## O6 Sn1 Sr2 Ti1 (P4/mmm, no. 123), under 9 GPa
rigid-ion Morse (force field) results
lowest zone-center optical phonon frequency (negative if imaginary): -57.89 cm^-1

## cubic zirconium(IV) oxide (Fm-3m, no. 225)
rigid-ion Morse (force field) results
volume per atom: 11 A^3/atom
experimental value: volume = 11.34 Å³/atom (diffraction)

## As1 B4 N3 (Pmm2, no. 25), +1% equibiaxial strain in (100), other strain components zero
PBEsol results
mean nearest-neighbour distance: 1.658 Å
minimum distance from B to its nearest neighbors: 1.577 Å
longest B bond length in the first coordination shell: 1.698 Å

## Mg1 O4 Zn3 (I-42m, no. 121), +1.5% (001) biaxial strain
PBE results
volume per atom: 12 A^3/atom

## Co7 Ge6 Hf4 (Im-3m, no. 229), same cell size and shape as Ti4Co7Ge6
PBEsol results
DOS near EF (about ±0.4 eV): 0.398 states/eV per atom

## Ag1 Bi1 Mn2 O6 (Cmmm, no. 65)
PBE+U results
largest single-site spin moment (m_max): 3.560 μB

## Al8 C3 Sn3 (C2/m, no. 12), under 7.5 GPa
PET-OMAD-S (machine-learned potential) results
volume per atom: 16 A^3/atom

## Fe5Co3 (Cmmm), +0.75% biaxial strain in the (001) plane
PBE results
DOS near EF (about ±0.2 eV): 0.715 states/eV per atom
electron spin polarization in an energy window around EF: -51.29 %
largest single-site spin moment (m_max): 2.636 μB
strain energy: 1.237 meV/atom
half-trace of the in-plane stress tensor (compression negative): 2.505 GPa

## Ga1 In1 N1 Sb1 (R3m, no. 160), -2.4% strain along the [0001] axis, no transverse cell relaxation
PBEsol results
DOS near EF (about ±0.2 eV): 0.207 states/eV per atom
σ_uniaxial (tensile > 0): -3.403 GPa

## Al3 Ga1 In2 N6 (P31m, no. 157), ordered P31m structure with 33% unlike-atom pairs
r2SCAN results
remark: doubtful: it includes the strain energy of another functional's geometry
total energy minus that of the P31m configuration in which 67% of pairs are unlike: 13.49 meV/atom

## Mg1 Pb2 Se2 Te1 (P-3m1, no. 164), +1.6% strain applied along the [0001] axis
PBEsol results
a-axis length: 4.211 Å
lattice parameter c: 10.71 Å
density: 7.312 g/cc
mean nearest-neighbour distance: 2.965 Å
minimum distance from Pb to its nearest neighbors: 3.070 Å
longest Pb bond length in the first coordination shell: 3.176 Å

## Ba2LuNbO6 (Fm-3m)
HSEsol results
computed minimum direct band gap: 4.333 eV

## Ba2 P2 Pb1 (Cmc2_1, no. 36)
LDA results
volume per atom: 30 A^3/atom

## Ge1 Si1 (R3m, no. 160)
r2SCAN+rVV10 results
volume per atom: 21 A^3/atom

## GaH2F (P4/mmm)
PBE results
lattice parameter c: 3.984 Å

## C1 Ge1 Si2 (Cm, no. 8), +2% (001) biaxial strain
CHGNet 0.3.0 (machine-learned potential) results
strain energy: 5.834 meV/atom
half-trace of the in-plane stress tensor (compression negative): 3.125 GPa

## Pt2 Se1 Te3 (C2/m, no. 12)
SevenNet-0 (machine-learned potential) results
remark: doubtful: it relaxed to a cell whose proportions differ from the given one's by over 8%
volume per atom: 26 A^3/atom

## Al4 As1 P3 (P-43m, no. 215), +1.5% equibiaxial strain in (111), other strain components zero
GW (G₀W₀@PBE) results
computed minimum direct band gap: 1.884 eV

## SiSSe, sheet
PET-MAD-S 1.6 (machine-learned potential) results
lowest zone-center optical phonon frequency (negative if imaginary): 171.2 cm^-1

## Al1 N7 Y6 (C2/m, no. 12)
PBE results
lowest zone-center optical phonon frequency (negative if imaginary): -289.1 cm^-1

## SrAl2TiO6 (I-42m)
RPBE results
hole effective mass mh* harmonically averaged over directions: 1.111 m₀

## C4 Si3 Sn1 (P-43m, no. 215), -1% strain applied along the [111] axis
PET-MAD-S 1.6 (machine-learned potential) results
volume per atom: 12 A^3/atom

## Cr2CoGa (Fm-3m), at 6 GPa
PBE results
net magnetization: 1.4 μB/atom

## Ge1 O4 Ti1 (Cmmm, no. 65), same cell size and shape as SnGeO4
PBEsol+U results
bulk modulus K: 165 GPa